Crystal, Symmetry, Case, Theory, Remark, Computed band gap Eg [eV], measured
cubic Hf3N4, I-43d, +1.5% biaxial strain in the (110) plane, QSGW, -, 2.02, unstrained Hf3N4 (I-43d): band gap = 2.05 eV (soft X-ray absorption and emission spectroscopy)
hexagonal V4HfSiN2, "P-6m2, no. 187", -, vdW-DF3-opt2, -, 0.00, -
Hf2PtNiSi4, Pm, "+1.5% biaxial strain in the (001) plane, other dimensions held", revTPSS, -, 0.00, -
trigonal K2LiMnH6, "P-3m1, no. 164", -, evGW0@r2SCAN, doubtful, 2.92, -
Hg2Ga2S3Se, R3m, -, r2SCAN+D3(BJ), doubtful: the gap is so narrow that the bands may be crossed or inverted, 0.04, -
tetragonal Co2Pd2Ni, "I4mm, no. 107", -, LDA, -, 0.00, -
trigonal GaSnO3, "P-31m, no. 162", constrained to the AlSnO3 lattice, WC, -, 1.95, -
orthorhombic Sr3SnTe4, "Pmm2, no. 25", uniaxial strain ∥ [001]: +1%, HSE06, -, 1.30, -